Formula & Symmetry & System & Functional & Result & experiment \\
\hline
InSbSeTe$_2$ & - & 2D slab & HSEsol & calculated smallest direct gap 1.150 eV & - \\
MgBr$_2$ & R$\bar{3}$m & in the unit cell of MgCl$_2$ & HSE06@PBE & calculated smallest direct gap 6.022 eV & unstrained MgBr2 (P-3m1): band gap = 8.2 eV \\
Al$_2$PbSnO$_6$ & Pmm2 & - & DFT-PBE & E$_f$ -1.50 eV/atom & - \\
B2 FeAl & - & +2% biaxial strain in (001), no Poisson relaxation & DFT-PBE & average DOS within approximately ±0.2 eV of the Fermi level 1.179 states/eV per atom; average band velocity magnitude at E$_F$ 2.832 10⁵ m/s; spin polarization around the Fermi energy -79.04 %; largest atomic spin magnetic moment 0.795 μB; E$_{strain}$ 10.64 meV/atom; mean in-plane stress (negative in compression) 6.909 GPa & unstrained FeAl (Pm-3m): ordered moment = 0 μB (for Fe) \\
SnPt$_2$S$_3$Se$_3$ & P3m1 & uniaxial [11$\bar{2}$0] strain of +1.5% & r2SCAN+D3(BJ) & volume 21.3 Å3/atom & - \\
monoclinic Al2 Ga1 In1 O6 & Cm & under uniaxial strain of -1% in the [100] direction & DFT-PBE & calculated smallest direct gap 2.190 eV & - \\
Rb$_3$NbO$_8$ & I$\bar{4}$2m & - & MACE-MPA-0 (machine-learned potential) & volume 17.7 Å3/atom & - \\
zabuyelite (Li$_2$CO$_3$) & C2/c & biaxially strained by +2.4% in the (001) plane & DFT-PBEsol & volume 9.8 Å3/atom & unstrained Li2CO3 (C2/c): volume = 9.88 Å³/atom (diffraction) \\